DFT results

crystal  space group  system  functional  remark  E_form [eV atom⁻¹]  lab value
WMoSe₃Te  No. 12  2D sheet, 1 layer  MACE-MPA-0+D3(BJ) (machine-learned potential)  -  -0.43  -
Cd₂Ti₃O₈  No. 166  -  RPBE  doubtful: it includes the strain energy of another functional's geometry  -2.20  -
MgCu₃  No. 166  -  PET-OMAD-S (machine-learned potential)  -  0.12  -
SrCo₂As₂  No. 139  -  r²SCAN  doubtful: it includes the strain energy of another functional's geometry  -0.63  -
SnSi₂  No. 156  -  GGA-PBE  doubtful: it includes the strain energy of another functional's geometry  0.17  -
K₂BiSbTe₄  No. 12  -  GGA-PBE  doubtful: it includes the strain energy of another functional's geometry  -0.60  -
Si₃C₂Ge  No. 4  -  MACE-MPA-0 (machine-learned potential)  -  0.14  -
Hf₂TiSnS₈  No. 8  -  r²SCAN  doubtful: it includes the strain energy of another functional's geometry  -1.37  -
Bi₄Sb₄S₆Te₅Se  No. 6  -  SevenNet-0+D3(BJ) (machine-learned potential)  -  -0.28  -
TaNbC  No. 156  -  GGA-PBEsol  -  -0.61  -
CuPt-ordered Ga₂PAs  No. 160  -  PET-OMat-S (machine-learned potential)  -  -0.37  -
Mg₁₀CdPb  No. 189  -  GGA-PBEsol  -  -0.04  -
HfZrTiGeO₈  No. 16  -  r²SCAN+rVV10  -  -3.29  -
WGeSi  C2/m  -  revPBE  doubtful: it includes the strain energy of another functional's geometry  -0.07  -
BaSi₂ (barium disilicide)  No. 62  -  GGA-PBEsol  -  -0.38  formation enthalpy -0.484 eV/atom (powder, Knudsen effusion vapour pressures)
NaLiTaNbO6  R3  -  revPBE  doubtful: it includes the strain energy of another functional's geometry  -2.63  -
YSc4GaN6  P2/m  -  GGA-PBEsol  -  -1.66  -
MgNSe3  R-3  sheet, 1 layer  LDA  doubtful: it includes the strain energy of another functional's geometry  -0.01  -
Y2Sc3InN6  Cm  -  GGA-PBE  doubtful: it includes the strain energy of another functional's geometry  -1.42  -
SrMgInAg  No. 139  -  AM05  doubtful: it includes the strain energy of another functional's geometry  -0.18  -
MgCd2Zn2Te5  R3m  -  LDA  doubtful: it includes the strain energy of another functional's geometry  -0.35  -
Cs₆InAs₃  No. 11  -  PET-OMat-S (machine-learned potential)  -  -0.39  -
NaAgCO3  P63/mmc  -  PBEsol+D3  -  -1.28  -
Hg₃Sn  No. 12  -  r²SCAN  doubtful: it includes the strain energy of another functional's geometry  0.10  -
BiInAsSb  No. 160  -  PET-OMat-S (machine-learned potential)  -  0.10  -
Zn₃TeO₂  No. 36  -  PBE+D2  doubtful: it includes the strain energy of another functional's geometry  -1.02  -
LaSbTe  No. 129  -  SevenNet-0 (machine-learned potential)  -  -1.30  -
WMo₂  No. 69  -  r²SCAN  doubtful: it includes the strain energy of another functional's geometry  0.01  -
Sb₂S₃ (antimony trisulfide)  No. 12  -  LDA  doubtful: it includes the strain energy of another functional's geometry  -0.32  Sb2S3 (amorphous): formation enthalpy -35.2 kcal/mol, or -0.305 eV/atom (298 K, orange form)
Ti3NbC2  Imm2  -  r²SCAN  -  -0.73  -
YAlInN₃  No. 156  -  GGA-PBE  doubtful: it includes the strain energy of another functional's geometry  -0.87  -
Na₄Bi₃SbSe₈  No. 166  -  MACE-MPA-0 (machine-learned potential)  -  -0.72  -